AgC5O3NH4S (C2): calculated and measured properties

Volume
- calculated, r²SCAN+rVV10: 10.44 Å³/atom
- expt.: 10.91 Å³/atom (173 K, diffraction)